Simulation summary

Compound & Symmetry & Case & Method & Volume [Å³/atom] & measured \\
\hline
InBSb$_{2}$ & No. 115 & -1% biaxial strain in the (001) plane & PET-OMAD-S (machine-learned potential) & 25.0 & - \\
GeSi$_{3}$O$_{8}$ & No. 12 & -1.5% biaxial strain in the (100) plane & SevenNet-l3i5 (machine-learned potential) & 8.3 & - \\
zinc-blende CdS & F-43m & +0.75% biaxial strain in the (111) plane & Stillinger-Weber (force field) & 25.1 & unstrained CdS (F-43m): volume = 24.81 Å³/atom (diffraction) \\
SnGe$_{7}$ & No. 156 & - & GFN1-xTB (tight binding) & 25.2 & - \\
Bi$_{3}$Te$_{2}$Se & No. 156 & +0.5% biaxial strain in the (0001) plane & DFT (LDA) & 31.5 & - \\
Al$_{3}$PAs$_{2}$ & No. 44 & -0.5% uniaxial strain along [010] & GFN1-xTB (tight binding) & 21.5 & - \\
WMo$_{2}$C$_{3}$ & No. 187 & - & DFT-PBE & 10.5 & - \\
CoSbO$_{4}$ & No. 119 & +0.8% biaxial strain in the (100) plane & DFT-PBE & 12.1 & - \\
diamond-cubic germanium & No. 227 & - & SevenNet-l3i5 (machine-learned potential) & 23.8 & volume = 22.64 Å³/atom (298 K, diffraction) \\
Nb$_{2}$WMo & No. 35 & +1.6% uniaxial strain along [100] & DFT-PBE & 17.0 & - \\
Sb$_{2}$S$_{3}$ (diantimony trisulfide) & No. 166 & - & PBE+D3 & 24.4 & Sb2S3 (Pnma): volume = 24.38 Å³/atom (293 K, diffraction) \\
VMoSi$_{4}$ & No. 65 & - & DFT (r2SCAN) & 13.0 & - \\
cubic CsO4Cl & F-43m & - & PBE+D3(BJ) & 21.0 & volume = 21.01 Å³/atom (diffraction) \\
Si$_{5}$GeN$_{8}$ & No. 6 & +1.2% uniaxial strain along [010] & GFN1-xTB (tight binding) & 11.6 & - \\
zinc-blende gallium monoarsenide & - & +1% biaxial strain in the (110) plane & PBE+D4 & 23.3 & unstrained GaAs (F-43m): volume = 22.59 Å³/atom (diffraction) \\
GaAlO3 & R3c & -3% uniaxial strain along [0001] & SevenNet-l3i5 (machine-learned potential) & 9.2 & - \\